wurtzite BeO [P63mc], (11-20) surface, 10.8 Å film by PBE0@PBE -> valence band maximum below the vacuum level 9.1 eV
L12 Pt3Zn [Pm-3m], neutral Pt-on-Zn antisite, 32-atom cell by DFT-PBEsol -> mean outward relaxation of the nearest neighbours around the defect 0.011 Å, maximum host-atom displacement 0.011 Å
Ga3AlAs4 [R3m], (11-20) surface plane, 8.0 Å thick layer by DFT-PBEsol -> EA 4.1 eV
AuGaAl [I-4m2], point defect Li_Ga, +4.5% biaxial strain in the (001) plane, 1/8 doping by DFT (LDA) -> density of states within about 0.4 eV of the Fermi energy 0.330 states/eV per atom
SnSi2Ge3 [Pmn21], B substituting for Si (site 1 of 2), 1 in 8 by DFT-r2SCAN (remark: doubtful) -> substitution energy 0.9 eV
Sc3Al [P6_3/mmc] by DFT-r2SCAN -> volume per atom 22 Å3/atom
Ba2SrSi6 [P-1], neutral point defect Sr_i, 36-atom cell, chemical potentials of the pure elements by DFT-r2SCAN -> defect formation enthalpy ΔH_f 4.0 eV
Heusler LiPd2Ge [Fm-3m], (110) surface, 10.6 Å film by r2SCAN+rVV10 -> density of states within about 0.2 eV of the Fermi energy 0.424 states/eV per atom
HfZrS4 [C2/m], free-standing 2D crystal, layer count 1 by DFT-PBEsol -> valence band maximum below the vacuum level 6.6 eV
BaAl4 [I4/mmm], (100) surface, 13.6 Å film by DFT-PBEsol -> mean NN distance 2.825 Å, geometric slab thickness excluding atomic radii 11.49 Å, closest atom–atom distance 2.630 Å
InAl3Ga2N6 [Pm] by DFT (LDA) (remark: doubtful: it includes the strain energy of another functional's geometry) -> enthalpy of formation -1.1 eV per atom
argutite (GeO2), point defect Sb_Ge, doped with 12.5% antimony by DFT-PBEsol -> lattice parameter along the a axis 4.501 Å, lattice constant c 2.955 Å, volumetric strain based on volume per atom 5.862 %
orthorhombic CsPbBr3 [Pnma], (010) surface plane, 4.7 Å thick layer by DFT-PBE -> EA 2.6 eV
AlN [F-43m], (110) surface, 6.2 Å film by SevenNet-0 (machine-learned potential) -> E_surf 2.2 J m⁻²
wurtzite InN [P63mc], (10-10) surface, 6.2 Å film by DFT-HSE06 -> EA 4.4 eV [experimental value: InN (P63mc): electron affinity 5.7 eV]
anatase TiO2 [I4_1/amd] by rigid-ion Morse (force field) -> single-crystal elastic constant C44 74.15 GPa, VRH Poisson's ratio 0.315, longitudinal acoustic velocity (polycrystalline average) 8.745 km/s, aggregate shear-wave velocity V_S 4.549 km/s, Debye temperature from elastic wave velocities 673.2 K [experimental value: TiO2 (rutile, P42/mnm): Poisson's ratio 0.277 (single crystal, 298 K, Hill average from single-crystal constants, ultrasonic pulse), longitudinal speed of sound 9.2 km/s (single crystal, 298 K, Hill average from single-crystal constants, Brillouin scattering), transverse speed of sound 5400 m/s (average value), Debye temperature 740 K (298 K, calorimetric, heat capacity)]
In4AsPSb2 [Pm] by PET-OMAD-S (machine-learned potential) -> mixing enthalpy with respect to P3m1 In2AsSb and P3m1 In2PSb -0.397 meV atom⁻¹
stishovite (SiO2) [P4_2/mnm], (001) surface plane, 6.7 Å thick layer by SevenNet-l3i5 (machine-learned potential) -> E_surf 2.6 J m⁻² [experimental value: SiO2 (amorphous): mean surface energy 0.259 J/m² (296 K, surface enthalpy, dried precipitated silica gel, heat of solution calorimetry)]
ZnHgTe2 [R3m], (11-20) surface plane, 4.5 Å thick layer by DFT-PBE -> valence band maximum below the vacuum level 5.3 eV
Mg2SnO4 [Pbam] by SevenNet-l3i5 (machine-learned potential) -> enthalpy of formation -2.2 eV per atom
Al3P2As [P3m1], point defect Ge_As, substitution level 1/4 by DFT-PBE -> lattice parameter along the a axis 3.932 Å, lattice constant c 9.766 Å, average distance from the dopant site to its 4 nearest neighbors 2.474 Å, volumetric strain based on volume per atom 0.356 %
PtS2 [P-3m1], free-standing 2D crystal, layer count 1 by DFT-r2SCAN -> calculated energy gap 2.0 eV [experimental value: PtS2 (1T layered, P-3m1): band gap 1.03 eV (few layers, film, 3.8 nm, 77 K, STS)]
InAlO3 [Cc] by DFT-PBEsol -> lowest optical phonon frequency at Γ (imaginary shown as negative) 101.0 cm⁻¹
SnGe3 [R3m], (11-20) surface, 8.5 Å film, hydrogen-capped by r2SCAN+D3(BJ)-ATM -> valence band maximum below the vacuum level 4.7 eV